| formula | space group | system | method | remark | result | experiment |
|---|---|---|---|---|---|---|
| FeNiGa2 | P4/mmm | Si replacing Ga, 1 in 16 | r2SCAN+rVV10 | - | DOS near EF (about ±0.4 eV) 0.472 states/eV per atom | - |
| Fe3Ni | Immm | - | DFT (r2SCAN) | doubtful: it includes the strain energy of another functional's geometry | ΔHf -0.02 eV per atom | - |
| Sc2PdCu2(1 0 1) surface | P4/mbm | 12.3 Å film | HSEsol | - | calculated E_gap 0.00 eV | - |
| cubic titanium trialuminide | - | Fe replacing Ti, 1 in 8 | DFT (r2SCAN) | - | length of lattice vector a 3.946 Å; average bond length at the dopant site (12 nearest neighbors) 2.762 Å; atomic volume change ΔΩ/Ω0 -0.748 % | - |
| Fe4Co3Pd(1 1 0) surface | I41/amd | 8.1 Å film | DFT (PBEsol) | - | net magnetization 2.12 μB per atom | - |
| TaMo4S10 | Cm | isolated sheet, 2 layers | r2SCAN+D3(BJ) | - | work function φ 5.97 eV | - |
| SrZn2P2(11-20) surface | P-3m1 | 4.0 Å film | hybrid DFT (HSE06) | - | calculated Eg (direct) 2.190 eV | bulk SrZn2P2 (P-3m1): smallest direct gap = 1.89 eV (powder, diffuse reflectance) |
| Pt3S2Se2Te2 | P3m1 | neutral Se vacancy (site 2 of 2), 36-atom cell | rev-vdW-DF2 | doubtful | DOS near EF (about ±0.4 eV) 0.363 states/eV per atom | - |
| Sr2ZnNAs | P21/m | - | DFT (r2SCAN) | - | average volume per atom 22.7 A^3/atom | - |
| WPtNi2(1 0 0) surface | I-4m2 | 5.5 Å film | hybrid DFT (HSE06) | - | work function φ 5.04 eV | - |
| ordered In0.25Al0.5Ga0.25P0.75Sb0.25 | Pm | - | DFT (r2SCAN) | - | incompressibility 72 GPa | - |
| Ru3IrNiAl5 | P4mm | Pt replacing Ni, 1 in 4 | hybrid DFT (HSE06) | - | substitution energy E_sub -1.12 eV | - |
| α-iron disilicide | - | Sb replacing Si, 1 in 36 | DFT (r2SCAN) | - | length of lattice vector a 2.693 Å; c-axis length 5.129 Å; average bond length at the dopant site (5 nearest neighbors) 2.486 Å; atomic volume change ΔΩ/Ω0 1.394 % | - |
| MgTaN2(1 0 1) surface | I41/amd | 11.5 Å film | DFT (r2SCAN) | - | γ_surf 2.49 J/m^2 | - |
| FePd3 | P63/mmc | - | DFT (r2SCAN) | - | DOS near EF (about ±0.4 eV) 0.650 states/eV per atom; spin polarisation of the electronic states near the Fermi level -39.94 %; maximum spin magnetic moment on a single atom 3.568 Bohr magnetons | FePd3 (Cu3Au type, Pm-3m): ordered moment = 2.86 μB (for Fe) |
| CsRbAuP | P21/m | Ba replacing Rb, 1 in 8 | SevenNet-l3i5+D3(BJ) (machine-learned potential) | - | substitution energy E_sub -0.73 eV | - |
| ordered Hf2NiAs0.75P0.25 | Cm | - | MACE-MPA-0 (machine-learned potential) | - | average volume per atom 16.9 A^3/atom | - |
| VMo2(0 0 1) surface | I4/mmm | 4.6 Å film | MVS | doubtful | DOS near EF (about ±0.2 eV) 1.084 states/eV per atom; spin polarisation of the electronic states near the Fermi level 19.31 %; maximum spin magnetic moment on a single atom 1.173 Bohr magnetons | - |
| Ti3Mo2Zn | P4/mmm | - | DFT (PBEsol) | - | ΔHf -0.15 eV per atom | - |
| V2Ni13 | P-1 | - | DFT (LDA) | - | DOS near EF (about ±0.4 eV) 1.302 states/eV per atom | - |
| In2Al3BAs6 | Cm | Ga replacing In (site 2 of 2), 1 in 6 | HISS | - | calculated maximum gap around the Fermi energy 1.443 eV; calculated occupied-unoccupied gap 1.443 eV | - |
| La6RuTe5 | C2/m | - | SCAN+rVV10 | doubtful: it includes the strain energy of another functional's geometry | ΔHf -1.53 eV per atom | - |
| Ru2NiAl3 | P4/mmm | (110) surface, 8.4 Å film | DFT (r2SCAN) | - | work function φ 4.84 eV | - |
| Ru3CuAl6 | Amm2 | - | hybrid DFT (HSE06) | - | DOS near EF (about ±0.4 eV) 0.258 states/eV per atom | - |